Compound, Symmetry, Case, Theory, Result, expt.
Li3NdBi2, "P-3m1, #164", -, "the Hubbard-I limit (on PBEsol, with multiplets scaled to measurement)", valence of the f ion in the Hubbard-I limit 3; Hubbard-I charge-transfer energy ΔCT (filled bands → f shell) 1.9 eV, -
cubic cesium lead bromide, -, -, an optimally tuned hybrid with spin-orbit coupling, calculated energy gap 1.58 eV, -
"iron(II,III) oxide", "Pmma, #51", element: Fe, PBEsol+U+V (U and V by linear response), Eg (PBEsol+U+V) 1.41 eV, -
Ti2Al5Si, "P-4m2, #115", -, DFT-PBE, ρ 3.49 g/cc; energy above the convex hull of competing phases -13 meV/atom; E_coh 4.45 eV atom⁻¹; DOS at EF 0.29 per eV per atom, -
Li4Co3O2(PO4)2, "C2, #5", -, r2SCAN+U, volume 11.0 Å³ per atom, -
CuFe2Cr3S8, "R-3m, #166", -, DFT-r2SCAN, largest local moment 3.42 μ_B; saturation magnetization 0.00 T; energy change from FM to the most stable non-FM ordering -107 meV per magnetic atom, -
Mn19O20, "I222, #23", -, r2SCAN+U, ΔHf -1.91 eV atom⁻¹, -
Rb2ZrSnS4, "C2/c, #15", -, r2SCAN+rVV10, reaction energy for loss of solid sulfur 1.03 eV per S atom; weight loss as sulfur in the first decomposition step 6.3 %, -
ScCrO4, "I4_1/amd, #141", -, DFT-r2SCAN, volume 11.6 Å³ per atom, -
NbOs2Ir, "P4/mmm, #123", (111) slab, DFT-r2SCAN, vacuum work function 4.94 eV, -
KCuO, "I4_1/amd, #141", -, DFT-r2SCAN, volume 21.5 Å³ per atom, KCuO (I-4m2): volume 19.82 Å³/atom (diffraction)
AcNb4O6, P4/mmm, -, DFT-r2SCAN, mean energy of the filled oxygen p states -6.41 eV, -
La2ZnO2Cl4, "P-4m2, #115", -, DFT-r2SCAN, ΔHf -2.76 eV atom⁻¹, -
LiRhSnO4, Imma, -, DFT-r2SCAN, ρ 5.94 g/cc; energy above the convex hull of competing phases -10 meV/atom; E_coh 4.72 eV atom⁻¹, -
Au3Cl3F4, "P-1, #2", -, r2SCAN+rVV10, ΔHf -0.76 eV atom⁻¹, -
ReNClF5, P21/m, -, r2SCAN+rVV10, ΔHf -1.73 eV atom⁻¹, -